First-principles data

* cubic HfCrRuAl (space group F-43m), (111) in-plane biaxial strain of +1.6%: r²SCAN magnetic moment 0.8 μB per atom
* chalcopyrite magnesium silicon phosphide (space group I-42d), ε_[100] = +1%, uniaxial: PET-OMAD-S (machine-learned potential) volume 21 Å³/atom; vs measured: unstrained MgSiP2 (I-42d): volume 20.65 Å³/atom (diffraction)
* rhombohedral BiSnPS₆ (space group R3): HSE computed VBM–CBM gap 1.5 eV
* rhombohedral Ti₂SSeTe₂ (space group R3m), lattice fixed to that of Mo₂SSeTe₂: HSE06+D3(BJ) computed VBM–CBM gap 0.0 eV
* orthorhombic Ce₂O₂Cl₅ (space group Cmmm): r²SCAN (remark: without LO-TO splitting) ω_max(Γ) 337 cm-1
* Li4H16Sb3PC4O12 (space group P1): HSE06+D3 computed VBM–CBM gap 5.1 eV
* tetragonal SrMnSb₂ (space group P4/nmm): HSE (remark: doubtful: it includes the strain energy of another functional's geometry) formation energy -0.8 eV atom⁻¹
* C40 TaSi2 (space group P6422): GGA-PBEsol unit-cell parameter a 4.770 Å, c-axis lattice parameter 6.563 Å, ρ 9.135 g/cm3, average nearest-neighbor distance 2.569 Å; vs measured: a = 4.773, c = 6.552 Å (CrSi2 type), density 9.14 g/cm³ (hexagonal, theoretical density)
* zircon-type lutetium orthovanadate, (001) in-plane biaxial strain of +1.5%: HSE unit-cell parameter a 7.159 Å, c-axis lattice parameter 6.175 Å, ρ 6.084 g/cm3, average nearest-neighbor distance 1.803 Å, minimum first-shell distance around O 1.701 Å, longest O bond length in the first coordination shell 1.701 Å; vs measured: unstrained LuVO4 (zircon type, I41/amd): density 6.23 g/cm³; unstrained LuVO4 (zircon, I41/amd): a = 7.026, c = 6.231 Å
* hexagonal Rh₂B₃ (space group P6₃/mmc): r²SCAN bulk modulus B 270 GPa
* hexagonal CHI₃ (space group P6₃), at 3 GPa: PET-OMat-S+D3(BJ) (machine-learned potential) volume 24 Å³/atom
* cubic TiCo (space group Pm-3m), ε_[111] = -2.4%, uniaxial: PET-OMat-S (machine-learned potential) strain-induced change in total energy 4.447 meV/atom, σ (uniaxial, tension positive) -4.524 GPa
* trigonal CoIr₃Ge₂ (space group P3m1): GGA-PBEsol volume 14 Å³/atom
* Ag2ZnSnSTe3 (space group Cm), +1% biaxial strain in the (001) plane: GGA-PBEsol strain-induced change in total energy 0.758 meV/atom, average in-plane stress (σxx + σyy)/2 (tensile > 0) 0.435 GPa
* monoclinic Cu₂ZnGa₂S₅ (space group Cm), (010) in-plane biaxial strain of -1.2%: HSE computed Eg^dir 1.762 eV
* TaMo7 (space group P4/mmm), -2.4% uniaxial strain along [110]: r²SCAN average lateral strain 0.590 %
* coesite (silica) (space group C2/c), (100) in-plane biaxial strain of +1%: Vashishta (force field) strain-induced change in total energy 0.631 meV/atom, average in-plane stress (σxx + σyy)/2 (tensile > 0) 0.834 GPa
* tetragonal SrNi₂Ga₂ (space group I4/mmm): r²SCAN unit-cell parameter a 4.157 Å, c-axis lattice parameter 10.51 Å, ρ 6.299 g/cm3, average nearest-neighbor distance 2.551 Å, shortest interatomic distance involving Ni 2.363 Å
* rhombohedral Na₄HgP₂ (space group R-3m), ε_[0001] = -1.5%, uniaxial: GGA-PBEsol unit-cell parameter a 4.985 Å, c-axis lattice parameter 25.01 Å, ρ 3.281 g/cm3, average nearest-neighbor distance 2.667 Å, minimum first-shell distance around Hg 2.373 Å, longest Hg bond length in the first coordination shell 2.373 Å; vs measured: unstrained Na4HgP2 (R-3m): a = 5.008 Å (single crystal, single-crystal X-ray diffraction)
* tetragonal Ir₂GaB₂ (space group I4/mmm): MN12-SX density of states within about 0.2 eV of the Fermi energy 0.297 states/eV per atom
* PtCo4Ni3 (space group Pmm2), +2% biaxial strain in the (010) plane, other dimensions held: HSE computed VBM–CBM gap 0.0 eV
* monoclinic Ba₃Zn₂Pb₂Ge₂ (space group Cm): GGA-PBEsol volume 30 Å³/atom
* CsCl-type magnesium oxide, at 8 GPa: WC average electron effective mass 0.29 m₀
* rhombohedral Ga₂B₂P₃Sb (space group R3m), (0001) in-plane biaxial strain of +3%: LAK average electron effective mass 0.22 m₀